Computed values

We ran r2SCAN+rVV10 on K4Y3USe8 (R-3m) and found that its site moments (U) is 2.62 μB.
When Cl8 Na3 Tl3 V1 (#166) is calculated with r2SCAN+U+rVV10, the site moments (V) is 2.53 μB.
We ran r2SCAN+U on Rb2AgCeBr6 (P21/c) and found that its site moments (Ce) is 1.01 μB.
When Cu1 Ir1 O6 Te1 (#163) is calculated with r²SCAN, the site moments (Cu) is 0.63 μB, the site moments (Ir) is 0.52 μB and the site moments (O) is 0.10 μB.
We ran r²SCAN on K1 O6 Pu1 Sr2 (#14) and found that its site moments (Pu) is 1.16 μB.
When PuIBrF (R3m) is calculated with r2SCAN+rVV10, the site moments (Pu) is 4.48 μB and the site moments (I) is -0.04 μB.
We ran r²SCAN on VCrIrPt (Pmmm) and found that its site moments (V) is -1.17 μB and its site moments (Cr) is 2.64 μB.
When Cr1 P1 Te1 (#198) is calculated with r²SCAN, the site moments (Cr) is 2.89 μB, the site moments (P) is -0.15 μB and the site moments (Te) is -0.06 μB.
When Au1 Rh2 Ti1 (#123) is calculated with r²SCAN, the site moments (Ti) is -0.10 μB, the site moments (Rh) is 0.27 μB and the site moments (Au) is 0.07 μB.
We ran r²SCAN on Cr4 Pu1 S8 (#166) and found that its site moments (Pu) is 4.37 μB.
We ran r2SCAN+U on Ag2 Cr1 O2 (#164) and found that its site moments (Cr) is 2.37 μB.
When Cr1 Mn5 O24 P6 (#1) is calculated with r2SCAN+U, the site moments (Cr) is -2.38 μB.
When Cr1 F7 Li4 (#216) is calculated with r2SCAN+U, the site moments (Cr) is 2.44 μB.
We ran r2SCAN+rVV10 on Gd1 Te6 U1 (#38) and found that its site moments (U) is 2.56 μB.
We ran r2SCAN+rVV10 on Na2 Pu1 Sb1 Se4 (#10) and found that its site moments (Pu) is 4.82 μB.
We ran r2SCAN+U on F8 Np1 Rb2 (#139) and found that its site moments (Np) is 0.96 μB.
When Br6 In1 Na2 Pu1 (#146) is calculated with r2SCAN+rVV10, the site moments (Pu) is 4.81 μB.
We ran r²SCAN on Am2 O6 S1 (#15) and found that its site moments (Am) is 5.44 μB.
When Rh5 V1 Zr2 (#55) is calculated with r²SCAN, the site moments (V) is 0.49 μB.
We ran r2SCAN+U on Ca1 Co3 Cu1 O12 Sr3 (#6) and found that its site moments (Cu) is -0.22 μB.
When Pa1 S6 Sc2 Tl2 (#12) is calculated with r2SCAN+rVV10, the site moments (Pa) is 0.87 μB.
When Sb1 Te1 U1 (#129) is calculated with r2SCAN+rVV10, the site moments (U) is 2.60 μB, the site moments (Sb) is -0.05 μB and the site moments (Te) is -0.07 μB. When it is measured, the ordered moment is 1.93 μB (tetragonal P4/nmm, single crystal, for U, magnetization).
When RbMgNpTe3 (Cmcm) is calculated with r2SCAN+rVV10, the site moments (Np) is 3.86 μB.
When Ba2BiPtO6 (Fm-3m) is calculated with r²SCAN, the site moments (Pt) is 0.20 μB and the site moments (O) is 0.05 μB.
When RhPd3Pt8 (P1) is calculated with r²SCAN, the site moments (Rh) is 1.04 μB.
We ran r²SCAN on Ni4PdPt (Pmmm) and found that its site moments (Pd) is 0.30 μB and its site moments (Pt) is 0.38 μB.
When vacancy-ordered double perovskite Cs₂RhCl₆ is calculated with r2SCAN+rVV10, the site moments (Rh) is 0.60 μB and the site moments (Cl) is 0.04 μB.
When Co3 Mn1 N1 (#221) is calculated with r²SCAN, the site moments (Mn) is 3.88 μB, the site moments (Co) is 1.46 μB and the site moments (N) is 0.16 μB.
We ran r²SCAN on F6 Na1 Pb1 Pd1 (#102) and found that its site moments (Pd) is 0.63 μB.
When YbU4N5 (R-3m) is calculated with r²SCAN, the site moments (Yb) is 0.41 μB.
When Rb3Cu2ZnF9 (P-3m1) is calculated with r²SCAN, the site moments (Cu) is 0.76 μB.
When Co5 Ti6 W1 (#71) is calculated with r²SCAN, the site moments (W) is 0.05 μB.